According to PBE+U, V2CrO3F3 (space group P21) has a volume of 11.5 A^3/atom.

At the PET-MAD-S 1.6+D3(BJ) (machine-learned potential) level, ordered Ga0.5Al0.5P (space group R3m) shows a volume of 20.1 A^3/atom.

According to GGA-PBE, a nanosheet of CdSiS3 has a DOS within ~0.2 eV of E_F of 0.327 states/eV per atom.

At the PET-OMat-S (machine-learned potential) level, ordered Sn0.5Ge0.3Si0.2 (space group Cm) shows a min. optical phonon freq. at Γ (imag. as negative) of 47.83 cm⁻¹.

According to GGA-PBEsol, MoSiC2 (space group P3m1) (biaxial ε_∥ = +3%, (11-20) plane) has a (11-20) out-of-plane strain of -2.261 %.

At the GGA-PBEsol level, ordered In0.75Ga0.25Sb (space group R3m) shows a volume of 33.1 A^3/atom.

At the AM05 level, LiBiCl6 (space group R-3) shows a formation energy from the elements of -0.93 eV atom⁻¹.

At the GGA-PBE level, ordered Si0.5Ge0.25Sn0.25 (space group P3m1) ([11-20] axis strained by +1.6%, remaining dimensions unchanged) shows a theoretical band-gap energy of 0.00 eV.

According to PBE+U, Eu2Ni12P7 (space group P-6) has a length of lattice vector a of 9.129 Å and a c lattice constant of 3.709 Å.

According to rVV10, ZrMo3Te8 (space group Pm) (pressurized to 1 GPa) has a volume of 26.6 A^3/atom.

According to PET-MAD-S 1.6 (machine-learned potential), YNbCS (space group R3m) (at 6 GPa) has a volume of 15.3 A^3/atom.

According to GGA-PBEsol, cubic CsPbF3 (space group Pm-3m) has an average electron effective mass of 0.40 m_0.

At the HSE06@PBE level, cubic BaSnO3 (under uniaxial strain of +0.5% in the [001] direction) shows a theoretical band-gap energy of 2.46 eV. When unstrained BaSnO3 (perovskite, Pm-3m) is measured, the band gap is 3.1 eV.

According to r2SCAN+rVV10, CdCl2 (space group R-3m) has a theoretical direct band gap of 4.258 eV. In experiments on it, the band gap is 6.4 eV (single crystal, near-normal-incidence reflectance).

At the GGA-PBEsol level, MnBi (space group P63/mmc) (moments aligned ferromagnetically) shows a theoretical band-gap energy of 0.00 eV. Experiment gives MnBi (low-temperature phase, NiAs type, P63/mmc) a band gap of 0 eV (metallic, no gap).

At the GGA-PBEsol level, AuAgIn (space group F-43m) shows a min. optical phonon freq. at Γ (imag. as negative) of 117.2 cm⁻¹.